tetragonal MgNiZrO$_4$ [P4$_1$22, #91] / r²SCAN+U / formation enthalpy -2.73 eV atom⁻¹
Y2O3 [Fddd] / DFT-r2SCAN / calculated min. direct gap 4.53 eV; vs observed: Y2O3 (Ia-3): optical gap 5.61 eV (polycrystal, Tauc analysis of the UV absorption edge)
rhombohedral Co$_2$FeSe$_3$ [R$\bar{3}$c, #167] / r²SCAN+rVV10 / formation enthalpy -0.25 eV atom⁻¹
tetragonal Ga$_4$SnSb$_2$Te [I$\bar{4}$2m, #121] / G0W0@HSE06 with spin-orbit coupling / E$_{inv}$ (G0W0, negative for inverted bands) 0.69 eV / G₀W₀ margin of the topological class 0.69 eV / lasting inversion energy from one-shot GW 0.69 eV
monoclinic K$_3$TlSc$_2$S$_6$ [C2/m, #12] / derived from DFT (r²SCAN) / E$_g$ (r2SCAN starting point of G0W0) 1.46 eV
YSc4N5 [I4/m] / DFT-r2SCAN / calculated VBM–CBM gap 0.42 eV
tetragonal WGe$_2$ [I4/mmm, #139], no spin / DFT-r2SCAN / volume 15.1 Å³ per atom
rhombohedral Co$_3$Ga$_2$Al$_2$ [R$\bar{3}$m, #166] / DFT-r2SCAN / formation enthalpy -0.30 eV atom⁻¹
rhombohedral AlZrMoS$_5$ [R3m, #160] / r²SCAN+rVV10 / volume 19.6 Å³ per atom
monoclinic SrIn$_2$RuO$_6$ [P2$_1$, #4] / DFT-r2SCAN (remark: the magnetic order is undecided) / highest magnetic moment on any atom 1.09 Bohr magnetons / μ$_{0M}$ 0.19 T / energy advantage of parallel spin alignment over the best alternative arrangement 0.0 meV per magnetic atom
triclinic AsF [P$\bar{1}$, #2] / r²SCAN+rVV10 / theoretical density 4.11 g/cm³ / formation energy ΔE$_{cp}$ relative to the most competing phases 19 meV per atom / E$_{coh}$ 3.49 eV atom⁻¹
WGaSi [Cmce] / DFT-r2SCAN / formation enthalpy -0.05 eV atom⁻¹